The (11-20) surface of wurtzite GaAs [P63mc] (4.1 Å film) was studied in PBE0@PBE, where its theoretical minimum direct band gap equals 3.209 eV. Experimentally, bulk GaAs (zincblende, F-43m) has a band gap of 1.43 eV.

Within HSE06@PBE, Bi$_2$Sb$_2$Se$_3$Te$_3$ [Cm] is found to have a theoretical minimum direct band gap of 0.255 eV.

Within r²SCAN+D3(BJ), a 2D form of Sb$_4$Se$_3$Te$_3$ [Cm] (layer count 2) is found to have a theoretical minimum direct band gap of 0.511 eV.

The (100) face of stishovite (silicon dioxide) (slab thickness = 12.7 Å) was studied in PBE0@PBE, where its theoretical minimum direct band gap equals 7.275 eV. In the lab, bulk SiO2 (P42/mnm) shows an optical gap of 8.75 eV (single crystal, 290 K, optical absorption threshold).

A sheet of Si3H (with Br for the outermost H) was studied in PW91, where its theoretical minimum direct band gap equals 1.497 eV.

Within HSEsol, a chalcopyrite magnesium silicon arsenide(110) slab (slab thickness = 4.2 Å) is found to have a theoretical minimum direct band gap of 1.845 eV. Experimentally, bulk MgSiAs2 (I-42d) has a band gap of 1.83 eV.

Within rev-vdW-DF2, a sheet of PbBr2 [Cmce] (3 layers) is found to have a theoretical minimum direct band gap of 2.604 eV. As measured, bulk PbBr2 (Pnma) has a band gap of 4.23 eV (from exciton spectrum).

Within DFT-LDA, HfSSe [P3m1] is found to have a theoretical minimum direct band gap of 1.516 eV.

Within hybrid DFT (HSE06), a layered hexagonal aluminium nitride(11$\bar{2}$0) slab (slab thickness = 6.6 Å) is found to have a theoretical minimum direct band gap of 3.082 eV. Measurements on AlN (F-43m) find a smallest direct gap of 5.93 eV (film, spectroscopic ellipsometry).

Within PBE+rVV10L, a 2D form of 1T-hafnium disulphide (layer count 2) is found to have a theoretical minimum direct band gap of 2.016 eV.

Sc4SeTe5 [Cm] was studied in HSEsol, where its theoretical minimum direct band gap equals 0.984 eV.

Within DFT-LDA, the (001) surface of rutile SnO2 [P42/mnm] (4.8 Å film) is found to have a theoretical minimum direct band gap of 0.583 eV. When bulk SnO2 (P42/mnm) is measured, the band gap is 3.6 eV (300 K, optical).

Within HSE06@PBE, a chalcopyrite zinc tin diphosphide(110) slab [I$\bar{4}$2d] (slab thickness = 7.9 Å) is found to have a theoretical minimum direct band gap of 1.770 eV. When bulk ZnSnP2 (chalcopyrite, I-42d) is measured, the band gap is 1.6 eV.

Within DFT (PBE), the (100) face of GeSe$_2$ (germanium(IV) selenide) [Fdd2] (slab thickness = 9.8 Å) is found to have a theoretical minimum direct band gap of 1.179 eV. In the lab, bulk GeSe2 (P21/c) shows a band gap of 2.5 eV (crystalline).

Within PBE0+D3(BJ)-ATM, the (010) surface of NbVO5 [Cm] (3.7 Å film) is found to have a theoretical minimum direct band gap of 4.653 eV.

Within hybrid DFT (HSE06), a 2D form of Bi$_3$SbSe$_3$Te$_3$ [Cm] (layer count 2) is found to have a theoretical minimum direct band gap of 0.897 eV.